Simulation summary

Compound; Symmetry; Case; experimental value; Theory; Result
dhcp Pd; P63/mmc; (10-10) face, 7.1 Å thick film; -; rSCAN; density of states within about 0.2 eV of the Fermi level 2.162 states/eV per atom
hexagonal close-packed Ti; -; -; volume = 17.66 Å³/atom (diffraction); PET-OMat-S (machine-learned potential); volume 17.3 Å³ per atom
stannite-type GaZn2CuS4; -; tin dopant on a gallium site (Sn_Ga), sublattice concentration 1/4; -; PET-OMat-S (machine-learned potential); substitution energy 1.66 eV
In2Li2SeS3; C2; neutral antisite selenium on the sulfur sublattice (Se_S) (site 2 of 2), supercell of 48 atoms; -; rev-vdW-DF2; "calculated widest gap near the Fermi level 1.922 eV; calculated gap between filled and empty levels 1.922 eV"